DFT results

| Compound | Symmetry | Case | experiment | Theory | Remark | Result |
|---|---|---|---|---|---|---|
| ordered Ba0.75Sr0.25MnF4 | No. 8 | - | - | PBE+U | - | V/N 16.4 Å³ per atom |
| PbAs2Sb2O9 | No. 139 | - | - | MACE-MPA-0 (machine-learned potential) | - | lowest zone-center optical phonon frequency (negative if imaginary) -267.4 cm⁻¹ |
| Hf3Ta3BC5 | No. 8 | under biaxial strain of -0.8% in the (001) plane | - | r2SCAN | - | mean density of states in a window of roughly ±0.4 eV centred on EF 0.244 states/eV per atom |
| MnPtAs | F-43m | - | - | PBE | - | formation enthalpy -0.29 eV per atom |
| HfBiCl | - | sheet, in-plane strain: +3%, biaxial | - | PBE | - | mean density of states in a window of roughly ±0.2 eV centred on EF 0.607 states/eV per atom; average in-plane stress (tensile positive) 2.590 N/m |
| PdAu | R-3m | +0.75% biaxial strain in the (0001) plane | - | EAM (force field) | - | energy difference ΔE with respect to the unstrained lattice 1.167 meV/atom; average in-plane stress (tensile positive) 1.552 GPa |
| HfMoCN | R3m | - | - | MACE-MPA-0 (machine-learned potential) | without LO-TO splitting | highest Γ-point phonon frequency 494 cm⁻¹ |
| In5GaN6 | No. 146 | - | - | SevenNet-l3i5 (machine-learned potential) | - | modulus of rigidity (Hill average) 55.33 GPa; VRH Young's modulus 145.7 GPa; elastic tensor component C11 210.1 GPa; elastic tensor component C12 103.5 GPa; elastic tensor component C13 82.72 GPa; elastic tensor component C33 231.6 GPa |
| ordered AlSe0.5S0.5 | No. 164 | fixed Ga2SeS cell | - | GW (G₀W₀@PBE) | - | computed energy band gap 1.91 eV |
| ordered CdS0.5Se0.5 | No. 115 | - | - | HSE06@PBE | - | computed lowest direct bandgap 1.633 eV |
| kesterite CZTSe | No. 82 | under biaxial strain of -0.75% in the (001) plane | - | r2SCAN | - | energy difference ΔE with respect to the unstrained lattice 0.677 meV/atom; average in-plane stress (tensile positive) -0.574 GPa |
| FeCoNi | No. 44 | uniaxial strain ∥ [010]: -0.5% | - | PET-OMat-S (machine-learned potential) | - | energy difference ΔE with respect to the unstrained lattice 0.086 meV/atom; uniaxial stress σ (positive in tension) -0.510 GPa |
| tin nitride | No. 220 | - | - | PET-OMAD-S+D3(BJ) (machine-learned potential) | without LO-TO splitting | highest Γ-point phonon frequency 703 cm⁻¹ |
| PbWO5 | No. 6 | - | - | PBE | - | computed energy band gap 0.43 eV |
| rutile titanium dioxide | No. 136 | - | volume 10.40 Å³/atom (diffraction) | LDA | - | V/N 10.1 Å³ per atom |
| ordered YSc0.5In0.5N2 | No. 10 | under biaxial strain of -0.5% in the (010) plane | - | PBEsol | doubtful | relative permittivity εr (electronic contribution, averaged over directions) 10.28; long-wavelength refractive index n∞ averaged over polarisation directions 3.206 |